Ag2GeSiTe4 [Ama2] by DFT-r2SCAN → volumetric mass density 5.338 g cm⁻³, average nearest-neighbour interatomic distance 2.634 Å, a 9.033 Å, b-axis length 8.914 Å, c-axis lattice parameter 12.78 Å
Al1 Au1 S2 [I-42d] by RPA@r2SCAN → formation energy -0.80 eV atom⁻¹
Hg1 S1 [P3m1] by DFT-PBEsol → calculated band gap 0.00 eV [observed: Hg1 S1 (phase not stated): band gap 2.0 eV (pigment vermilion)]
N1 O5 V1 [P4/nmm] by rev-vdW-DF2 → orientationally averaged effective hole mass (harmonic average) 2.011 m_e, median energy of optical excitations 4.682 eV
In1 Mn1 Pd6 [P4/mmm] by SevenNet-0 (machine-learned potential) (remark: without LO-TO splitting) → highest Γ-point phonon frequency 176 cm-1
C2 Cu1 N3 [Cmcm], under +3.6% shear between [001] and [100] by HSE06+D3(BJ) → calculated smallest valence-to-conduction band gap at the same k-point 3.606 eV, median energy of optical excitations 6.980 eV
Ag2 Pt5 Zr1 [I4/mmm] by DFT (LDA) → electronic DOS in a window of about ±0.2 eV centered on the Fermi energy 0.643 states/eV per atom
pyrite-type PdS2, under 4 GPa by DFT-r2SCAN → cell volume per atom 16.7 Å3/atom [observed: PdS2 (Pbca) at ambient pressure: volume 18.99 Å³/atom (diffraction)]
C12H10N2Te2 [P1] by HSE06+D3(BJ) → calculated band gap 2.47 eV
C10H8 [P21/c], at 1.5 GPa by r2SCAN+D3(BJ) → calculated band gap 3.05 eV [observed: C10H8 (P21/c) at ambient pressure: optical gap 3.9 eV (lowest singlet exciton)]
Ag3 Al3 Co2 [P4/mmm], under 7.5 GPa by SCAN+rVV10 → net spin moment 0.26 Bohr magnetons per atom
HgZn3S2Se2 [Pmm2] by DFT-PBEsol (remark: doubtful) → static relative permittivity 13.4
TaTiIr10 [Pmmm], -2% biaxial strain in the (001) plane by DFT-r2SCAN → calculated band gap 0.00 eV
C3 N1 Ti3 V1 [R3m] by SG4 → formation energy -1.07 eV atom⁻¹
Ge1 O1 [I4/m] by HSE06@PBE → calculated band gap 2.11 eV
Ce1 F1 S1 [P4/nmm] by DFT-r2SCAN → degree of spin polarisation around EF 98.00 %, highest spin moment of any atom 0.941 Bohr magnetons
ordered Cd0.125Mg0.875S0.75Se0.25 [P3m1] by DFT-HSE06 → calculated band gap 3.43 eV
Ag5Ga3 [C2/m] by PET-OMat-S (machine-learned potential) → Voigt–Reuss–Hill shear modulus 9.29 GPa, VRH Young's modulus 26.70 GPa, isotropic Poisson ratio (VRH) 0.437, polycrystalline longitudinal sound velocity 3.086 km/s, vt (polycrystal) 1.030 km/s, Debye characteristic temperature from elastic data 133.8 K
Ag5 Nb1 [P4/mmm] by DFT-r2SCAN → volumetric mass density 10.12 g cm⁻³, average nearest-neighbour interatomic distance 2.837 Å, a 2.837 Å, c-axis lattice parameter 12.88 Å, average distance from the Nb site to its 12 nearest neighbors 2.930 Å
YPd4Cu2Al [R-3m] by PET-OMAD-S (machine-learned potential) → cell volume per atom 15.0 Å3/atom
Co3 Fe3 Pt2 [Fmmm], -0.75% biaxial strain parallel to (010) by EAM (force field) → energy difference ΔE with respect to the unstrained lattice 0.380 meV/atom, mean in-plane stress σ∥ (positive = tensile) -0.740 GPa
HfTi2VO8 [C222], -0.8% biaxial strain in the (100) plane by DFT-r2SCAN → maximum first-shell bond length around vanadium 1.957 Å, out-of-plane strain normal to (100) 0.912 %
Ag2 Pb1 Se3 [Cmc2_1] by MACE-MPA-0 (machine-learned potential) → K0 42 GPa
Se2 Te4 Zr3 [P-3m1] by DFT (LDA) → formation energy -1.04 eV atom⁻¹